C₄O₂S₄ [#14], at 1.5 GPa by r2SCAN+D3(BJ) → hole effective mass m_h* harmonically averaged over directions 2.497 m_0
Zn₅MgSe₂Te₄ [#156], -1.2% biaxial strain in the (0001) plane by DFT-r2SCAN → hole effective mass m_h* harmonically averaged over directions 0.350 m_0, total energy per atom referenced to zero strain 2.469 meV atom⁻¹, average in-plane stress (σ_xx + σ_yy)/2 (tensile > 0) -1.210 GPa
ZnHgSeTe [#156] by SOGGA → formation energy -0.25 eV per atom
Mg4P2BrCl [I-4] by DFT-HSE06 → theoretical smallest valence-to-conduction band gap at the same k-point 2.896 eV
C₄N₅S₃ [#2], +2% biaxial strain in the (100) plane, other dimensions held by r2SCAN+D3(BJ) → average nearest-neighbour interatomic distance 1.428 angstrom, minimum distance from S to its nearest neighbors 1.620 angstrom, distance from S to its farthest first-shell neighbor 1.728 angstrom
C₂₆H₁₀F₄S₄ [#14], at 1 GPa by r2SCAN+D3(BJ) → unit cell dimension a 3.676 angstrom, b-axis lattice constant 12.19 angstrom, length of lattice vector c 21.04 angstrom, density 1.880 g/cm³, average nearest-neighbour interatomic distance 1.270 angstrom, minimum distance from S to its nearest neighbors 1.702 angstrom
NbCo4Pt [F-43m] by DFT-PBEsol → elastic tensor component C44 102.7 GPa, maximum local spin moment 1.229 μ_B, Poisson's ratio ν_H in the Hill approximation 0.305, v_L (polycrystal) 5.516 km s⁻¹, transverse acoustic velocity v_T in polycrystalline form 2.921 km s⁻¹, Debye temperature (elastic) 423.9 K
Ni₃PtBa₂ [#166], +2% uniaxial strain along [0001], other dimensions held by DFT-HSE06 → theoretical energy gap 0.00 eV
Pd₄Pt₄Fe [#139] by DFT-PBEsol → density 16.10 g/cm³, average nearest-neighbour interatomic distance 2.698 angstrom, unit cell dimension a 8.230 angstrom, length of lattice vector c 3.843 angstrom, mean distance d_avg of the 12 nearest atoms from the Pd site 2.730 angstrom
Sn5S6Te4 [P3m1], -1.6% biaxial strain in the (0001) plane by TM → theoretical energy gap 0.00 eV
C14H4Cl6N4 [P-1] by DD-RSH-CAM → theoretical energy gap 4.57 eV
Ti3Cu [Pm-3m], -0.5% biaxial strain in the (110) plane by DFT-PBEsol → density of states within about 0.2 eV of the Fermi energy 1.663 states/eV per atom, mean carrier speed at the Fermi energy 1.644 10⁵ m/s, total energy per atom referenced to zero strain 0.136 meV atom⁻¹
ZnCuRhY₃In₃ [#190] by MACE-MPA-0 (machine-learned potential) → minimum optical phonon frequency ω_min at the Γ point (imaginary modes negative) 57.62 cm-1
Ni₂TiTa [#123] by DFT (LDA) → density of states within about 0.2 eV of the Fermi energy 1.327 states/eV per atom, mean carrier speed at the Fermi energy 3.108 10⁵ m/s
ordered Cd₀.₆Mg₀.₄Se [#44] by DFT-HSE06 → density 4.652 g/cm³, average nearest-neighbour interatomic distance 2.599 angstrom, unit cell dimension a 4.295 angstrom, b-axis lattice constant 21.46 angstrom, length of lattice vector c 6.048 angstrom, mean distance d_avg of the 4 nearest atoms from the Mg site 2.577 angstrom
B2 YIn by DFT-r2SCAN → mean atomic volume 26.4 Å³ per atom [experiment: volume = 27.65 Å³/atom (diffraction)]
NiCu3Al [I4mm] by DFT-HSE06 → density of states within about 0.2 eV of the Fermi energy 0.310 states/eV per atom
PdCo₂Fe₉ [#123] by DFT-HSE06 (remark: doubtful: it includes the strain energy of another functional's geometry) → formation energy -0.16 eV per atom
RuNi3Cu3Al [R3m] by DFT-r2SCAN → formation energy 0.00 eV per atom
Sn₂MnZr₄Hf₂ [#38] by MACE-MPA-0 (machine-learned potential) (remark: doubtful: it relaxed to a cell whose proportions differ from the given one's by over 8%; without LO-TO splitting) → highest Γ-point phonon frequency 207 cm-1
L12 Pd₃Fe, no spin by WC → mean atomic volume 13.7 Å³ per atom
TiAsSe₄ [#10] by r2SCAN+D3(BJ) → formation energy -0.64 eV per atom
IrAsTe [#29] by PET-MAD-S 1.6 (machine-learned potential) → minimum optical phonon frequency ω_min at the Γ point (imaginary modes negative) 96.39 cm-1
Co₄Nb₂Si₃ [#164], on the lattice of Nb2Co4Al3 by DFT-r2SCAN → net magnetic moment μ 0.52 μB per atom